{"formula": "TaPb2ScO6", "sg": "Pmm2", "case": "-3% [100] uniaxial strain", "xc": "r²SCAN", "lattice constant a [Å]": 3.904, "b [Å]": 8.150, "cell parameter along the c axis [Å]": 4.339, "theoretical density [g/cm³]": 8.857, "mean nearest-neighbour (NN) spacing [Å]": 2.035, "minimum first-shell distance around Ta [Å]": 1.836}
{"formula": "L11 PtPd", "sg": "R-3m", "case": "-1% biaxial strain in the (0001) plane", "xc": "GGA-PBE", "calculated bandgap [eV]": 0.0}
{"formula": "beta-Si3N4", "case": "+4.5% [0001]/[11-20] shear strain", "xc": "GGA-PBE", "E(ε) − E(0) [meV per atom]": 6.703, "shearing stress (τ) [GPa]": 4.482}
{"formula": "SnIn2GeO6", "sg": "R3", "xc": "PBE+D3", "calculated bandgap [eV]": 1.3}
{"formula": "CsCl-type RuSc", "case": "+3% strain along the [110] axis, no transverse cell relaxation", "xc": "GGA-PBE", "D(E) averaged from about 0.2 eV below to about 0.2 eV above E_F [states/eV per atom]": 0.979, "average band velocity magnitude at E_F [10⁵ m/s]": 4.935, "E(ε) − E(0) [meV per atom]": 9.358, "uniaxial stress σ (positive in tension) [GPa]": 5.774}
{"formula": "YTlGe2N4", "sg": "I-4", "case": "at the lattice parameters of TlBiGe2N4", "xc": "GGA-PBEsol", "mean nearest-neighbour (NN) spacing [Å]": 2.045, "⟨d_NN⟩ (Y site, 4-fold coordination) [Å]": 2.418}
{"formula": "CoCrBr4", "sg": "Cmmm", "case": "pressure: 2 GPa", "xc": "r²SCAN", "D(E) averaged from about 0.2 eV below to about 0.2 eV above E_F [states/eV per atom]": 0.611, "spin polarization ratio near the Fermi energy [%]": 100, "maximum site-projected spin moment [Bohr magnetons]": 3.234}
{"formula": "InGaNSb", "sg": "Pmm2", "xc": "MACE-MPA-0 (machine-learned potential)", "remark": "doubtful: it relaxed to a cell whose proportions differ from the given one's by over 8%", "cell volume per atom [Å^3/atom]": 22}
{"formula": "In2SrSbP", "sg": "P6_3mc", "case": "+1.5% [0001] uniaxial strain", "xc": "rev-vdW-DF2", "E(ε) − E(0) [meV per atom]": 1.359, "uniaxial stress σ (positive in tension) [GPa]": 0.957}
{"formula": "Pb3HfZr2O9", "sg": "Cmmm", "xc": "GGA-PBE", "remark": "doubtful: it includes the strain energy of another functional's geometry", "E_form [eV atom⁻¹]": -2.5}
{"formula": "ordered Cd0.5Hg0.5Se0.5Te0.5", "sg": "Pmm2", "xc": "PBEsol+SOC", "remark": "doubtful: the gap is so narrow that the bands may be crossed or inverted", "calculated minimum direct band gap [eV]": 0.032}
{"formula": "SnNaP", "sg": "P6_3mc", "case": "(10-10)-plane biaxial strain: +2%", "xc": "RPBE", "hole eff. mass (directional harmonic avg.) [m_0]": 0.474, "E(ε) − E(0) [meV per atom]": 4.025, "mean biaxial stress (tension positive) [GPa]": 1.076}
{"formula": "Al2CS", "sg": "R3m", "case": "+1% [1-100] uniaxial strain", "xc": "PET-OMAD-S (machine-learned potential)", "lowest optical-branch frequency at the BZ center (negative for an imaginary mode) [1/cm]": 140.3}
{"formula": "Sr3TiO5", "sg": "I4/mcm", "xc": "GGA-PBEsol", "electron effective mass m* [m_0]": 1.26}
{"formula": "GeBi2Se2Te2", "sg": "I-4m2", "xc": "r²SCAN", "theoretical density [g/cm³]": 7.126, "mean nearest-neighbour (NN) spacing [Å]": 2.921, "lattice constant a [Å]": 6.050, "cell parameter along the c axis [Å]": 11.51, "⟨d_NN⟩ (Bi site, 6-fold coordination) [Å]": 3.034}
{"formula": "ordered Mg0.625Zn0.375S", "sg": "R3m", "xc": "GGA-PBE", "lattice constant a [Å]": 3.644, "cell parameter along the c axis [Å]": 73.33, "theoretical density [g/cm³]": 3.392, "mean nearest-neighbour (NN) spacing [Å]": 2.587, "minimum first-shell distance around Mg [Å]": 2.593, "longest center-to-vertex distance in the Mg coordination polyhedron [Å]": 2.667}
{"formula": "ordered SnZr0.5Ti0.5S4", "case": "two-dimensional crystal", "xc": "GGA-PBEsol", "remark": "doubtful: the gap is so narrow that the bands may be crossed or inverted", "calculated minimum direct band gap [eV]": 0.705}
{"formula": "TaScO4", "sg": "Cmc2_1", "case": "+2.4% strain along the [100] axis, no transverse cell relaxation", "xc": "r²SCAN", "calculated bandgap [eV]": 4.0}
{"formula": "CsCu3S2", "sg": "P-3m1", "case": "-3% uniaxial strain along [1-100]", "xc": "GGA-PBE", "calculated minimum direct band gap [eV]": 1.762}
{"formula": "HfNb2CN2", "sg": "P3m1", "xc": "r²SCAN", "lattice constant a [Å]": 3.165, "cell parameter along the c axis [Å]": 7.753, "theoretical density [g/cm³]": 9.981, "mean nearest-neighbour (NN) spacing [Å]": 2.224}
{"formula": "TaVO4", "sg": "R-3m", "xc": "PET-OMat-S+D3(BJ) (machine-learned potential)", "single-crystal elastic constant C44 [GPa]": 158.1, "Poisson's ratio from the Hill-averaged bulk and shear moduli": 0.295, "polycrystalline longitudinal elastic wave velocity v_l [km/s]": 7.072, "S-wave velocity of the polycrystalline material [km/s]": 3.811, "Debye temperature from elastic constants [K]": 589.0}
{"formula": "Hg3SSeTe", "sg": "P3m1", "xc": "Stillinger-Weber (force field)", "G_VRH [GPa]": 16.80, "E_VRH [GPa]": 45.39, "single-crystal elastic constant C11 [GPa]": 72.11, "single-crystal elastic constant C12 [GPa]": 38.98, "single-crystal elastic constant C13 [GPa]": 38.08, "single-crystal elastic constant C33 [GPa]": 82.41}
{"formula": "ZrHf2O6", "sg": "P-3m1", "xc": "SevenNet-0+D3(BJ) (machine-learned potential)", "cell volume per atom [Å^3/atom]": 11}
{"formula": "InGaAl2O6", "sg": "R3", "xc": "WC", "E_form [eV atom⁻¹]": -2.5}
{"formula": "RuCa2O4", "sg": "Cmce", "xc": "HSEsol", "maximum site-projected spin moment [Bohr magnetons]": 1.510, "experiment": "RuCa2O4 (S-Pbca (insulating)): ordered moment 1.3 μB (for Ru, neutron powder diffraction)"}
{"formula": "ReZrS2Se2", "sg": "P-6m2", "case": "at the lattice parameters of WReS2Se2", "xc": "rev-vdW-DF2", "D(E) averaged from about 0.2 eV below to about 0.2 eV above E_F [states/eV per atom]": 0.787}
{"formula": "HfZr3O8", "sg": "Amm2", "case": "+3.6% shear strain between [001] and [010]", "xc": "GGA-PBEsol", "calculated bandgap [eV]": 4.1}
{"formula": "TiO2", "sg": "P4_2/mnm", "case": "at the lattice parameters of HfO2", "xc": "PBEsol0", "calculated minimum direct band gap [eV]": 3.676, "experiment": "unstrained TiO2 (rutile, P42/mnm): smallest direct gap 3.2 eV"}
{"formula": "ordered Al0.75In0.25N", "sg": "P-43m", "case": "pressure: 4.5 GPa", "xc": "GGA-PBE", "lattice constant a [Å]": 4.520, "theoretical density [g/cm³]": 4.526, "mean nearest-neighbour (NN) spacing [Å]": 1.936, "minimum first-shell distance around In [Å]": 2.113, "longest center-to-vertex distance in the In coordination polyhedron [Å]": 2.113, "volumetric strain [%]": -2.440}
{"formula": "AlInO3", "case": "two-dimensional crystal", "xc": "GGA-PBEsol", "remark": "doubtful", "hole eff. mass (directional harmonic avg.) [m_0]": 5.123}
{"formula": "Hf2CN", "sg": "R-3m", "xc": "GGA-PBE", "lattice constant a [Å]": 3.248, "cell parameter along the c axis [Å]": 15.92, "theoretical density [g/cm³]": 13.11, "mean nearest-neighbour (NN) spacing [Å]": 2.291}
{"formula": "AlIn5As6", "sg": "Cm", "xc": "r²SCAN", "calculated bandgap [eV]": 0.4}